First-principles data

We ran DFT (PBE) on ThCr2Si2-type Ru2BaAs2 ((001) plane strained biaxially by -1.5%) and found that its lattice constant a is 4.132 Å, its lattice constant c is 12.58 Å, its density is 7.567 g/cm³, its mean distance to the nearest neighbour is 2.637 Å, its shortest distance from Ba to its first shell of neighbours is 3.467 Å and its longest distance from Ba to its first shell of neighbours is 4.423 Å. In the lab, unstrained Ru2BaAs2 (ThCr2Si2-type tetragonal, I4/mmm) shows a = 4.152, c = 12.25 Å (300 K, powder XRD).

We ran DFT (PBEsol) on Mg3SeTe2 [No. 156] ((0001) plane strained biaxially by +1%) and found that its static permittivity is 8.0.

We ran DFT (PBE) on Ca2K2AsSb [No. 99] and found that its energy of formation is -0.82 eV per atom.

When 1T-hafnium disulfide [No. 164] (uniaxial [1-100] strain of -1%) is calculated with PBE+D3(BJ) (remark: without LO-TO splitting), the top optical phonon is 333 cm⁻¹. Measurements on unstrained HfS2 (1T, P-3m1) find a highest zone-centre phonon of 340.2 cm⁻¹ (300 K, Raman scattering).

When SnSi3Ge4 [No. 38] (uniaxial [010] strain of -1.2%) is calculated with DFT (PBEsol), the volume is 22.9 Å³ per atom.

When the potassium copper arsenide K2CuAs [No. 63] (at 1.5 GPa) is calculated with optB88-vdW, the computed band gap is 1.24 eV.

When iridium monosilicide [No. 198] is calculated with PET-OMat-S (machine-learned potential), the energy of formation is -0.59 eV per atom. Experimentally, IrSi (Pnma) has a formation enthalpy of -129 kJ/mol.

We ran DFT (PBEsol) on intermetallic Sr2Pd2In [No. 15] (uniaxial [001] strain of -0.8%) and found that its volume is 24.8 Å³ per atom. Measurements on unstrained Sr2Pd2In (C2/c) find a volume of 25.54 Å³/atom (diffraction).